orthorhombic Ge3Si2Sn in Imm2, (001) in-plane biaxial strain of +1.2% / HSE06 / calculated band-gap energy 0.82 eV
monoclinic ordered SnS0.25Se0.75 in Pm / HSE06 (remark: doubtful: the step to a band edge, which was taken from another method's bands, may not hold here) / calculated band-gap energy 0.00 eV; vs observed: SnS0.25Se0.75 (alloy, Pnma): band gap = 0.99 eV (77 K)